Calculated properties

| crystal | symmetry | case | method | ionization potential [eV] | experimental value |
|---|---|---|---|---|---|
| Bi3SbSe2Te4 | Cm | (010) surface, 4.3 Å film | PBEsol | 4.77 | - |
| (010) Pb2 S2 Se1 Sn1 surface | Cm | 6.4 Å thick film | PBE0@PBE | 5.11 | - |
| (111) alpha-Sn surface | Fd-3m | slab thickness 11.3 Å, H-passivated | PBEsol | 4.56 | - |
| PbO | - | sheet | SCAN | 4.75 | - |
| (110) 3C-AlN surface | - | 10.9 Å thick film | RPBE | 5.48 | AlN (P63mc): ionisation energy 9.5 eV (air-exposed epitaxial film, unchanged after sputter and anneal, synchrotron ARUPS) |
| Hf2 S3 Se1 | Cm | nanosheet, 2 ML | r2SCAN+D3(BJ) | 6.34 | - |
| (100) Hf1 O2 surface | P42/nmc | 3.6 Å thick film | PBEsol | 6.18 | - |
| (0001) Al1 Ga1 O3 surface | R-3 | 4.4 Å thick film | HSE06@PBE | 7.20 | - |
| H2 Mg2 O3 | P-3m1 | nanosheet, 2 ML | r2SCAN | 4.02 | - |
| alpha-GeSe | Pnma | nanosheet, 4 ML | rev-vdW-DF2 | 4.73 | GeSe (orthorhombic layered, Pnma): ionisation energy 5.48 eV (XPS) |
| (001) Ge1 Si4 surface | C2/m | slab thickness 8.3 Å, H-passivated | LDA | 5.17 | - |
| (100) body-centered tetragonal ZnO surface | - | 11.2 Å thick film | LDA | 6.18 | ZnO (P63mc): ionisation energy 7.82 eV (photothreshold) |
| (11-20) wurtzite HgTe surface | - | 11.5 Å thick film | PBE | 4.92 | HgTe (F-43m): ionisation energy 5.5 eV (photoelectric threshold) |
| rutile MgF2 | P42/mnm | (001) surface, 9.3 Å film | PBE | 7.98 | - |
| SnPtSe4 | P2/c | sheet, 1 layer | HSE06 | 6.44 | - |
| Si2CGe | Pmn21 | (100) surface, 10.1 Å film | LDA | 5.06 | - |
| Ge1 S2 Sn1 | P21/m | nanosheet, 2 ML | LDA | 5.02 | - |
| Ge1 Se2 Sn1 | P21/m | nanosheet, 2 ML | LDA | 5.09 | - |
| SnSSe | P21/m | sheet, 2 layers | r2SCAN | 6.40 | - |
| 1T-PtSe2 | P-3m1 | sheet, 3 layers | SCAN | 4.77 | - |
| neighborite (NaMgF3) | - | (100) facet, 8.2 Å thick film | r2SCAN | 8.50 | - |
| (010) Bi1 I1 S1 surface | Pnma | 8.3 Å thick film | PW91 | 6.02 | Bi1 I1 S1 (Pnma): ionisation energy 6.1 eV (approximate, BiOI contamination on sample surface) |
| tetragonal SiS2 | I-42d | (110) surface, 8.0 Å film | PBE | 6.75 | - |
| wurtzite AlAs | P63mc | (11-20) surface, 6.1 Å film | HSE06 | 5.91 | AlAs (F-43m): ionisation energy 6 eV |
| lonsdaleite (C) | P63/mmc | (10-10) facet, slab thickness 13.1 Å, H-passivated | vdW-DF | 3.36 | - |
| Ge4 S1 Te3 | - | nanosheet | PBE0@PBE | 4.84 | - |
| (11-20) Na3As-type Li3P surface | - | 10.6 Å thick film | PBE+D3 | 4.29 | - |
| (10-11) hexagonal-diamond Ge surface | - | slab thickness 10.7 Å, H-passivated | PBEsol | 4.36 | - |
| (010) Al1 In2 P2 Sb1 surface | Imm2 | 6.4 Å thick film | HSE06 | 4.96 | - |
| Bi1 Sb1 Se2 Te1 | R3m | nanosheet, thickness 1 layer | HSE06@PBE | 5.83 | - |
| (110) antifluorite Na2S surface | - | 7.0 Å thick film | revPBE+D3 | 4.33 | - |
| Cd1 Cl2 | R-3m | nanosheet, 2 ML | PBEsol+D3 | 7.76 | - |